## Al3InLa4Zn4 (Pm), -1.5% strain applied along the [100] axis
DFT-r2SCAN results
calculated band gap: 0.00 eV

## MgO8Sb2Sn (C2/m)
DFT-r2SCAN results
calculated band gap: 1.31 eV

## Nb3VO8F4 (Pmm2)
evGW0@r²SCAN results
calculated band gap: 3.68 eV

## Bi4S4Si3Sn (P1)
TASK results
calculated band gap: 0.60 eV

## c-boron nitride, sheared by +3.6% between the [110] and [001] axes
RS-DDH results
calculated band gap: 6.16 eV
measured: unstrained BN (cubic (zincblende), F-43m): band gap 6.0 eV (indirect)

## Fe10CoPd (C2/m), -1% uniaxial strain along [010]
DFT-HSE06 results
calculated band gap: 0.00 eV

## Ge2Ni2Np (P4/mmm), +1.5% strain applied along the [001] axis
DFT-HSE06 results
calculated band gap: 0.00 eV

## SrNiIn (Pnma)
HSEsol+SOC results
calculated band gap: 0.00 eV

## ullmannite-type BiIrSe
DFT (LDA) results
calculated band gap: 0.61 eV

## Hg5S2Te4Zn (P3m1), with the lattice vectors of Cd5ZnS2Te4
WC results
calculated band gap: 0.00 eV

## WMoRuCo5 (C2), -0.8% uniaxial strain along [010]
DFT-HSE06 results
calculated band gap: 0.00 eV

## graphite (C) (P63/mmc), +3% shear strain between [11-20] and [0001]
DFT-HSE06 results
calculated band gap: 0.00 eV
measured: unstrained C (graphite, P63/mmc): band gap 0.0 eV (0 K)

## Ga4PAs3 (Amm2)
GW (G0W0@PBE) results
calculated band gap: 1.53 eV
measured: Ga4PAs3 (alloy, F-43m): band gap 1.72 eV (film, photoluminescence)

## α-cristobalite germania
MVS results
calculated band gap: 4.63 eV
measured: GeO2 (rutile, P42/mnm): band gap 4.68 eV

## MnO8Sc2Te (Cmmm), moments aligned ferromagnetically
r²SCAN+rVV10 results
calculated band gap: 1.06 eV

## Cd5BeSSe5 (P3m1)
DFT (LDA) results
calculated band gap: 0.58 eV